| Compound | Space group | Case | experimental value | Method | Cell volume per atom [Å^3/atom] |
|---|---|---|---|---|---|
| rhombohedral ordered In$_{0.4}$Al$_{0.6}$N | R3m, rhombohedral | - | - | PBEsol | 12.4 |
| monoclinic ordered Hf$_{0.5}$Zr$_{0.25}$Ti$_{0.25}$O$_{2}$ | P2, monoclinic | - | - | PBEsol | 13.3 |
| GaInN2 | P4/mmm | - | - | PET-OMat-S (machine-learned potential) | 11.6 |
| rock-salt barium oxide | - | - | - | PET-OMat-S (machine-learned potential) | 22.1 |
| HfW3C2 | P63/mmc | -1% biaxial strain in the (0001) plane | - | WC | 13.1 |
| hcp rhenium | - | - | volume = 14.71 Å³/atom (diffraction) | PBEsol | 14.6 |
| trigonal RuCoNiSi$_{6}$ | P3m1, trigonal | ε_[1$\bar{1}$00] = -2%, uniaxial | - | PBEsol | 13.3 |
| monoclinic niobium pentoxide (Nb$_{2}$O$_{5}$) | P2$_{1}$/m, monoclinic | - | Nb2O5 (C2/c): volume = 11.91 Å³/atom (diffraction) | PBE+D3(BJ) | 12.8 |
| rutile tin dioxide | P4$_{2}$/mnm, tetragonal | +1% (001) biaxial strain | unstrained SnO2 (P42/mnm): volume = 11.91 Å³/atom (diffraction) | rigid-ion Morse (force field) | 12.1 |
| monoclinic ZrTi$_{2}$PdSi$_{4}$ | Pm, monoclinic | ε_[010] = +3%, uniaxial | - | PET-MAD-S 1.6 (machine-learned potential) | 16.0 |
| Ti6GaBSb | P-6 | -0.5% uniaxial strain along [0001] | - | MACE-MPA-0 (machine-learned potential) | 16.0 |
| orthorhombic CaMgAsBr | Pmm2, orthorhombic | P = 3 GPa | - | PET-OMAD-S (machine-learned potential) | 22.9 |